Crystal, Symmetry, System, Functional, Result, observed
orthorhombic Sc2InY2N5, #71, -, r²SCAN, "ρ 5.761 g/cm3; mean NN distance 2.310 Å; a-axis lattice constant 3.327 Å; unit-cell parameter b 4.711 Å; unit-cell parameter c 16.64 Å; ⟨d_NN⟩ (Y site, 6-fold coordination) 2.377 Å", -
Sr2ZrSnO6, P4mm, -, PBEsol, ρ 5.797 g/cm3; mean NN distance 2.204 Å; a-axis lattice constant 4.111 Å; unit-cell parameter c 8.155 Å; minimum nearest-neighbour distance for Sn 2.012 Å, -
monoclinic MoNbS3Se, #6, -, r2SCAN+rVV10, ρ 5.220 g/cm3; mean NN distance 2.441 Å; a-axis lattice constant 5.722 Å; unit-cell parameter b 3.299 Å; unit-cell parameter c 6.416 Å; interaxial angle β in the conventional cell 107.0 degrees, -
CeNiSn, Pnma, -, PBEsol, ρ 8.646 g/cm3; mean NN distance 2.667 Å; a-axis lattice constant 7.345 Å; unit-cell parameter b 4.531 Å; unit-cell parameter c 7.330 Å; minimum nearest-neighbour distance for Sn 2.582 Å, "a = 7.523, b = 4.592, c = 7.561 Å (diffraction, on the paper's own axes)"
CsCl-type MgRh, -, -, PBE, "ρ 6.934 g/cm3; mean NN distance 2.705 Å; a-axis lattice constant 3.123 Å; ⟨d_NN⟩ (Rh site, 8-fold coordination) 2.705 Å", a = 3.099 Å (X-ray powder diffraction)
cubic MoNi2Cu, #225, -, PBEsol, "ρ 9.669 g/cm3; mean NN distance 2.490 Å; a-axis lattice constant 5.751 Å; ⟨d_NN⟩ (Mo site, 8-fold coordination) 2.490 Å", -
tetragonal GaBAs2, #115, -, r²SCAN, "ρ 5.322 g/cm3; mean NN distance 2.217 Å; a-axis lattice constant 3.660 Å; unit-cell parameter c 5.366 Å; ⟨d_NN⟩ (As site, 4-fold coordination) 2.274 Å", -
half-Heusler ScAuSn, #216, -1.5% uniaxial deformation along [001], PBE, ρ 8.714 g/cm3; mean NN distance 2.816 Å; shortest bond length from Sn to its first coordination sphere 2.816 Å; maximum distance from Sn to its first-shell neighbors 2.816 Å; mean transverse strain ε_trans 0.521 %, -
InB2Sb3, Fmm2, -, rev-vdW-DF2, "ρ 6.383 g/cm3; mean NN distance 2.421 Å; a-axis lattice constant 5.705 Å; unit-cell parameter b 14.88 Å; unit-cell parameter c 6.151 Å; ⟨d_NN⟩ (Sb site, 2-fold coordination) 2.367 Å", -
cubic Al2CaS4, #227, -, PBE, "ρ 2.477 g/cm3; mean NN distance 2.499 Å; a-axis lattice constant 10.60 Å; ⟨d_NN⟩ (Al site, 6-fold coordination) 2.479 Å", -
rhombohedral TiInO3, #161, -, PBEsol, "ρ 6.194 g/cm3; mean NN distance 2.002 Å; a-axis lattice constant 5.449 Å; unit-cell parameter c 13.18 Å; ⟨d_NN⟩ (In site, 6-fold coordination) 2.341 Å", -
trigonal In2AlB3N6, #156, -, r2SCAN+D3(BJ), ρ 4.772 g/cm3; mean NN distance 1.834 Å; a-axis lattice constant 2.708 Å; unit-cell parameter c 20.45 Å; average In-site bond length (first coordination sphere) 2.262 Å, -
trigonal AuInSn2, #164, -, PBE, "ρ 8.300 g/cm3; mean NN distance 2.923 Å; a-axis lattice constant 4.535 Å; unit-cell parameter c 6.169 Å; ⟨d_NN⟩ (In site, 8-fold coordination) 3.203 Å", -
trigonal Hf2SnO6, #164, -, PBEsol, "ρ 9.782 g/cm3; mean NN distance 2.180 Å; a-axis lattice constant 3.543 Å; unit-cell parameter c 8.926 Å; ⟨d_NN⟩ (Sn site, 8-fold coordination) 2.196 Å", -
tetragonal LiAgTe, #129, -, PBEsol, "ρ 6.662 g/cm3; mean NN distance 2.832 Å; a-axis lattice constant 4.208 Å; unit-cell parameter c 6.824 Å; ⟨d_NN⟩ (Te site, 9-fold coordination) 2.893 Å", -
trigonal AuIn2, #164, -, PBEsol, "ρ 10.51 g/cm3; mean NN distance 2.818 Å; a-axis lattice constant 3.489 Å; unit-cell parameter c 6.391 Å; ⟨d_NN⟩ (In site, 12-fold coordination) 3.242 Å", AuIn2 (Fm-3m): density = 10.3 g/cm³
B1 sodium bromide, -, +2% uniaxial deformation along [001], PBE, ρ 3.092 g/cm3; mean NN distance 3.000 Å; shortest bond length from Na to its first coordination sphere 3.000 Å; maximum distance from Na to its first-shell neighbors 3.071 Å; mean transverse strain ε_trans -0.385 %, "unstrained NaBr (rock salt, Fm-3m): density = 3.203 g/cm³ (298 K, X-ray density)"
ZnAl2, P-3m1, -, PBEsol, "ρ 4.247 g/cm3; mean NN distance 2.789 Å; a-axis lattice constant 2.796 Å; unit-cell parameter c 6.894 Å; ⟨d_NN⟩ (Zn site, 12-fold coordination) 2.792 Å", -
monoclinic Mn2AlSb, #4, -, PBE, ρ 7.048 g/cm3; mean NN distance 2.535 Å; a-axis lattice constant 4.938 Å; unit-cell parameter b 4.992 Å; unit-cell parameter c 4.944 Å; interaxial angle β in the conventional cell 90.59 degrees, -
rhombohedral ZnGeSe2, #166, -, PBEsol, "ρ 6.196 g/cm3; mean NN distance 2.680 Å; a-axis lattice constant 3.847 Å; unit-cell parameter c 18.57 Å; ⟨d_NN⟩ (Se site, 6-fold coordination) 2.708 Å", -
body-centered cubic cobalt, -, -, LDA, ρ 9.619 g/cm3; mean NN distance 2.364 Å; a-axis lattice constant 2.730 Å; minimum nearest-neighbour distance for Co 2.364 Å, "a = 2.82 Å (bcc); Co (α, hcp, P63/mmc): density = 8.9 g/cm³ (293 K)"
rhombohedral TlGa3AlN5, #160, -, r²SCAN, "ρ 6.894 g/cm3; mean NN distance 1.951 Å; a-axis lattice constant 3.242 Å; unit-cell parameter c 40.52 Å; ⟨d_NN⟩ (N site, 4-fold coordination) 2.005 Å", -
hexagonal TiGaP, #189, -, PBEsol, "ρ 5.495 g/cm3; mean NN distance 2.517 Å; a-axis lattice constant 6.659 Å; unit-cell parameter c 3.507 Å; ⟨d_NN⟩ (Ti site, 10-fold coordination) 2.726 Å", -
orthorhombic ordered Ga0.6In0.4Sb, #44, -, PBEsol, "ρ 5.630 g/cm3; mean NN distance 2.683 Å; a-axis lattice constant 4.445 Å; unit-cell parameter b 22.17 Å; unit-cell parameter c 6.271 Å; ⟨d_NN⟩ (In site, 4-fold coordination) 2.805 Å", -
Hf6AlSiC4, P-6m2, -, PBE, ρ 10.81 g/cm3; mean NN distance 2.375 Å; a-axis lattice constant 3.297 Å; unit-cell parameter c 19.16 Å; average Hf-site bond length (first coordination sphere) 2.298 Å, -
orthorhombic SnSi2O6, #21, -, PBEsol, "ρ 3.073 g/cm3; mean NN distance 1.654 Å; a-axis lattice constant 5.217 Å; unit-cell parameter b 9.551 Å; unit-cell parameter c 5.875 Å; ⟨d_NN⟩ (Sn site, 4-fold coordination) 1.928 Å", -
tetragonal CoNi2Pd, #119, -, PBEsol, "ρ 10.18 g/cm3; mean NN distance 2.528 Å; a-axis lattice constant 3.576 Å; unit-cell parameter c 7.213 Å; ⟨d_NN⟩ (Pd site, 12-fold coordination) 2.536 Å", -
rhombohedral GaBSb2, #160, -, PBEsol, "ρ 5.871 g/cm3; mean NN distance 2.370 Å; a-axis lattice constant 3.987 Å; unit-cell parameter c 19.97 Å; ⟨d_NN⟩ (B site, 4-fold coordination) 2.368 Å", -
hexagonal GeSSe, #186, -, PBE+D3(BJ), "ρ 4.885 g/cm3; mean NN distance 2.481 Å; a-axis lattice constant 3.505 Å; unit-cell parameter c 11.74 Å; ⟨d_NN⟩ (Ge site, 6-fold coordination) 2.495 Å", GeSSe (β): density = 3.6 g/cm³ (phase obtained by shock compression)
tetragonal BaZrO3 (barium zirconate), #87, -, r²SCAN, "ρ 5.312 g/cm3; mean NN distance 2.096 Å; a-axis lattice constant 13.10 Å; unit-cell parameter c 4.029 Å; ⟨d_NN⟩ (Zr site, 4-fold coordination) 2.029 Å", "BaZrO3 (perovskite type, Pm-3m): density = 6.232 g/cm³ (X-ray cell volume)"
cubic LiPdIn2, #225, -, PBEsol, "ρ 8.243 g/cm3; mean NN distance 2.821 Å; a-axis lattice constant 6.514 Å; ⟨d_NN⟩ (Pd site, 8-fold coordination) 2.821 Å", -
KEuHfNbO6, P4/nmm, -, PBEsol, ρ 7.002 g/cm3; mean NN distance 2.163 Å; a-axis lattice constant 5.727 Å; unit-cell parameter c 8.075 Å, -